Simulation summary

tetragonal ScGe₂TaO₈ (#82); HSE06; calculated bandgap energy: 5.15 eV
orthorhombic Al₄PSb₃ (#25), with +2% equibiaxial strain applied parallel to (001); PBEsol; calculated largest gap near EF: 0.573 eV; calculated HOMO-LUMO gap: 0.573 eV
monoclinic HfSnS₂Se₂ (#6); r2SCAN (remark: doubtful: it includes the strain energy of another functional's geometry); heat of formation: -1.01 eV atom⁻¹
monoclinic Sn₂S₃Se (#8); HSE06@PBE; calculated direct gap Eg,dir: 1.989 eV
cubic LiBeIrCu (#216), (110) face, 9.8 Å thick film; LDA (VWN); electronic density of states near the Fermi level (within about 0.2 eV): 0.337 states/eV per atom
IrPtSi2 (Pmc21), (010) surface, 18.1 Å film; PBEsol; work function φ: 4.77 eV
rhombohedral MgCdTe₂ (#160), (112̄0) face, 7.0 Å thick film; PBE; avg. NN distance rNN: 2.785 Å; distance between the top and bottom atomic planes of the slab: 5.060 Å; minimum atomic pair distance r_min: 2.755 Å
orthorhombic Au₃In (#59); PBEsol; a: 4.701 Å; cell parameter along the b axis: 5.909 Å; lattice constant c: 5.153 Å; calculated density: 16.37 g/cm3; avg. NN distance rNN: 2.902 Å; minimum atomic pair distance r_min: 2.899 Å; vs observed: a = 4.746, b = 5.864, c = 5.168 Å (X-ray diffraction, on the paper's own axes)
rhombohedral Ga₅N₂P₂As (#160), (112̄0) face, 5.4 Å thick film; LDA; valence band maximum below the vacuum level: 5.39 eV
rhombohedral Sb₂Se₃; PBE+D3(BJ); average volume per atom: 26.2 Å^3/atom; vs observed: Sb2Se3 (Pnma): volume 26.92 Å³/atom (diffraction)
TaC (F-43m), (110) surface, 10.2 Å film; r2SCAN; work function φ: 4.05 eV; vs observed: TaC (Fm-3m): work function 4.38 eV
trigonal HfSnS₃Se (#156), neutral interstitial Sn, 24-atom cell, chemical potentials of the pure elements; LAK (remark: doubtful: it includes the strain energy of another functional's geometry); energy of formation: 3.30 eV
monoclinic GeSiN₂O (#8); HSE03; calculated bandgap energy: 4.95 eV
monoclinic CdZn₂SSe₂ (#8); PBE; lowest zone-centre optic mode frequency (negative when imaginary): 52.32 cm-1
wurtzite GaP, Si dopant on a Ga site, 1 out of 18; PBEsol; a: 3.835 Å; lattice constant c: 6.280 Å; average distance from the impurity site to the 4 nearest atoms: 2.281 Å; volume change per atom: -0.427 %
In6P5As (Cm), (010) surface, 18.8 Å film; PBEsol; valence band maximum below the vacuum level: 5.09 eV
cubic InBi (#216), (110) face, 4.7 Å thick film; LDA; valence band maximum below the vacuum level: 4.65 eV
monoclinic In₅PAs₃Sb (#8), neutral As monovacancy (site 2 of 3), periodic cell with 30 atoms; PBE0; maximum atom-resolved spin moment: 0.057 Bohr magnetons
rhombohedral MnCoSn₂O₆ (#146); SevenNet-l3i5 (machine-learned potential) (remark: not the ground state); G_VRH: 46.92 GPa; isotropic Young's modulus in the Voigt–Reuss–Hill (VRH) scheme: 126.8 GPa; highest zone-center phonon frequency of the computed cell: 586.6 cm-1; ΔH_mix relative to CoSnO₃ (R32) and MnSnO₃ (R32): 2.554 meV per atom
fluorite-type SrCl2 (Fm-3m), (110) surface, 17.1 Å film; r2SCAN; conduction band minimum below the vacuum level: 1.12 eV
CoNiSi2 (Pmm2); PBEsol; a: 2.866 Å; cell parameter along the b axis: 3.290 Å; lattice constant c: 4.705 Å
rock-salt MgS (Fm-3m), (001) surface, 10.4 Å film; HSE06@PBE; calculated direct gap Eg,dir: 4.343 eV
MgCd3Zn4O8 (P3m1); MACE-MPA-0 (machine-learned potential); Debye temperature from elastic constants: 318.7 K
rhombohedral HfSiC₂ (#160), neutral Hf monovacancy, periodic cell with 28 atoms; PBE; calculated largest gap near EF: 0.332 eV; calculated HOMO-LUMO gap: 0.000 eV